As measured, Cu (Fm-3m) has a longitudinal speed of sound of 5.01 km/s (approximate), a transverse speed of sound of 2260 m/s (mean value) and a Debye temperature of 315 K (fcc, 298 K). PET-OMat-S (machine-learned potential) predicts that copper (No. 225) has a longitudinal sound speed in the polycrystalline material of 4.847 km/s, a transverse wave speed cT in a polycrystalline solid of 2.337 km/s and an elastic-constant Debye temperature TD of 343.7 K.

r2SCAN gives SiSn (F-43m) a longitudinal sound speed in the polycrystalline material of 5.189 km/s, a transverse wave speed cT in a polycrystalline solid of 3.059 km/s and an elastic-constant Debye temperature TD of 334.8 K.

LDA gives zinc-blende SiGe a longitudinal sound speed in the polycrystalline material of 6.449 km/s, a transverse wave speed cT in a polycrystalline solid of 3.918 km/s and an elastic-constant Debye temperature TD of 470.2 K.

r2SCAN predicts that Sr4TeS3 (Pm-3m) has a longitudinal sound speed in the polycrystalline material of 4.694 km/s, a transverse wave speed cT in a polycrystalline solid of 2.787 km/s and an elastic-constant Debye temperature TD of 294.6 K.

LDA predicts that SnGeSiN₄ (No. 11) has a longitudinal sound speed in the polycrystalline material of 7.247 km/s, a transverse wave speed cT in a polycrystalline solid of 3.469 km/s and an elastic-constant Debye temperature TD of 496.6 K.

PBEsol gives HfZn₂GeO₆ (No. 146) a longitudinal sound speed in the polycrystalline material of 6.689 km/s, a transverse wave speed cT in a polycrystalline solid of 3.541 km/s and an elastic-constant Debye temperature TD of 538.5 K.

PBEsol gives ZrHf₃N₄ (No. 221) a longitudinal sound speed in the polycrystalline material of 6.419 km/s, a transverse wave speed cT in a polycrystalline solid of 3.674 km/s and an elastic-constant Debye temperature TD of 539.4 K.

Experiment gives InN (P63mc) a Debye temperature of 660 K (298 K). PET-OMAD-S (machine-learned potential) predicts that B1 indium nitride has a longitudinal sound speed in the polycrystalline material of 5.988 km/s, a transverse wave speed cT in a polycrystalline solid of 3.424 km/s and an elastic-constant Debye temperature TD of 487.1 K.

PBE gives Na₄SiGeO₆ (No. 8) a longitudinal sound speed in the polycrystalline material of 5.846 km/s, a transverse wave speed cT in a polycrystalline solid of 3.275 km/s and an elastic-constant Debye temperature TD of 451.7 K.

PBE predicts that Sn₄LiNaAs₄ (No. 10) has a longitudinal sound speed in the polycrystalline material of 3.165 km/s, a transverse wave speed cT in a polycrystalline solid of 1.659 km/s and an elastic-constant Debye temperature TD of 187.4 K.

PBE predicts that Si2TeS3 (C2) has a longitudinal sound speed in the polycrystalline material of 3.804 km/s, a transverse wave speed cT in a polycrystalline solid of 2.310 km/s and an elastic-constant Debye temperature TD of 254.9 K.

PBEsol gives In₃AlSb₃As (No. 160) a longitudinal sound speed in the polycrystalline material of 3.780 km/s, a transverse wave speed cT in a polycrystalline solid of 2.039 km/s and an elastic-constant Debye temperature TD of 214.5 K.

GFN1-xTB (tight binding) predicts that Al₈GaInP₁₀ (No. 6) has a longitudinal sound speed in the polycrystalline material of 6.479 km/s, a transverse wave speed cT in a polycrystalline solid of 3.451 km/s and an elastic-constant Debye temperature TD of 409.0 K.

PET-OMAD-S (machine-learned potential) gives Ga₄As₃P (No. 215) a longitudinal sound speed in the polycrystalline material of 4.854 km/s, a transverse wave speed cT in a polycrystalline solid of 2.776 km/s and an elastic-constant Debye temperature TD of 327.6 K.

MACE-MPA-0 (machine-learned potential) gives Al₂B₄P₅N (No. 21) a longitudinal sound speed in the polycrystalline material of 8.409 km/s, a transverse wave speed cT in a polycrystalline solid of 4.612 km/s and an elastic-constant Debye temperature TD of 650.3 K.

In experiments on Ni (Fm-3m), the longitudinal speed of sound is 6040 m/s (298 K), the transverse speed of sound is 3105 m/s (fcc, polycrystal) and the Debye temperature is 440 K (calorimetric, fit at T near theta/2). MEAM (force field) predicts that Ni (Fm-3m) has a longitudinal sound speed in the polycrystalline material of 5.912 km/s, a transverse wave speed cT in a polycrystalline solid of 3.229 km/s and an elastic-constant Debye temperature TD of 483.4 K.

EAM (force field) predicts that CoCuAl (F-43m) has a longitudinal sound speed in the polycrystalline material of 4.704 km/s, a transverse wave speed cT in a polycrystalline solid of 0.914 km/s and an elastic-constant Debye temperature TD of 125.2 K.

MACE-MPA-0 (machine-learned potential) predicts that AlGa₃In₂As₃P₃ (No. 8) has a longitudinal sound speed in the polycrystalline material of 5.008 km/s, a transverse wave speed cT in a polycrystalline solid of 2.708 km/s and an elastic-constant Debye temperature TD of 311.7 K.

PBE gives Ag₃Mg₂Li (No. 164) a longitudinal sound speed in the polycrystalline material of 3.711 km/s, a transverse wave speed cT in a polycrystalline solid of 1.773 km/s and an elastic-constant Debye temperature TD of 227.3 K.

r2SCAN+D3(BJ) predicts that BeCdSn2P4 (I-4) has a longitudinal sound speed in the polycrystalline material of 5.363 km/s, a transverse wave speed cT in a polycrystalline solid of 3.036 km/s and an elastic-constant Debye temperature TD of 357.7 K.

Experimentally, GaN (P63mc) has a longitudinal speed of sound of 7.8 km/s (from the single-crystal elastic constants), a transverse speed of sound of 4.44 km/s (from the single-crystal elastic constants) and a Debye temperature of 600 K (298 K). PBEsol gives cubic gallium nitride a longitudinal sound speed in the polycrystalline material of 7.344 km/s, a transverse wave speed cT in a polycrystalline solid of 4.170 km/s and an elastic-constant Debye temperature TD of 614.0 K.

PET-OMAD-S (machine-learned potential) predicts that AlGa₂InAs₂N₂ (No. 8) has a longitudinal sound speed in the polycrystalline material of 5.394 km/s, a transverse wave speed cT in a polycrystalline solid of 2.914 km/s and an elastic-constant Debye temperature TD of 373.5 K.

PET-OMat-S (machine-learned potential) predicts that Al₃In₃P₃SbAs₂ (No. 6) has a longitudinal sound speed in the polycrystalline material of 4.823 km/s, a transverse wave speed cT in a polycrystalline solid of 2.690 km/s and an elastic-constant Debye temperature TD of 302.1 K.

LDA predicts that PbSn₃S₄ (No. 221) has a longitudinal sound speed in the polycrystalline material of 4.301 km/s, a transverse wave speed cT in a polycrystalline solid of 2.366 km/s and an elastic-constant Debye temperature TD of 274.6 K.

PBE gives BaSr3S4 (Pm-3m) a longitudinal sound speed in the polycrystalline material of 4.816 km/s, a transverse wave speed cT in a polycrystalline solid of 2.826 km/s and an elastic-constant Debye temperature TD of 302.3 K.

PET-OMat-S (machine-learned potential) predicts that Al₃GaSbAs₃ (No. 38) has a longitudinal sound speed in the polycrystalline material of 5.081 km/s, a transverse wave speed cT in a polycrystalline solid of 2.939 km/s and an elastic-constant Debye temperature TD of 330.9 K.

When HfN (Fm-3m) is measured, the Debye temperature is 291 K (NaCl type, 298 K, diffraction, X-ray Debye-Waller factors). PET-MAD-S 1.6 (machine-learned potential) predicts that rock-salt hafnium nitride (No. 225) has a longitudinal sound speed in the polycrystalline material of 5.432 km/s, a transverse wave speed cT in a polycrystalline solid of 3.079 km/s and an elastic-constant Debye temperature TD of 450.0 K.

PET-OMAD-S (machine-learned potential) gives InGaAl4P4As2 (C2) a longitudinal sound speed in the polycrystalline material of 5.910 km/s, a transverse wave speed cT in a polycrystalline solid of 3.253 km/s and an elastic-constant Debye temperature TD of 385.6 K.

PET-OMat-S (machine-learned potential) predicts that Ga₂AlIn₃N₆ (No. 157) has a longitudinal sound speed in the polycrystalline material of 6.333 km/s, a transverse wave speed cT in a polycrystalline solid of 3.573 km/s and an elastic-constant Debye temperature TD of 494.7 K.

PET-OMat-S (machine-learned potential) predicts that Ga₂In₂SbP₃ (No. 35) has a longitudinal sound speed in the polycrystalline material of 4.608 km/s, a transverse wave speed cT in a polycrystalline solid of 2.610 km/s and an elastic-constant Debye temperature TD of 292.4 K.

PET-OMat-S+D3(BJ) (machine-learned potential) predicts that In₃AlP₂AsSb (No. 6) has a longitudinal sound speed in the polycrystalline material of 4.339 km/s, a transverse wave speed cT in a polycrystalline solid of 2.307 km/s and an elastic-constant Debye temperature TD of 255.9 K.

r2SCAN predicts that Sr₄H₇F (No. 215) has a longitudinal sound speed in the polycrystalline material of 5.007 km/s, a transverse wave speed cT in a polycrystalline solid of 2.988 km/s and an elastic-constant Debye temperature TD of 385.5 K.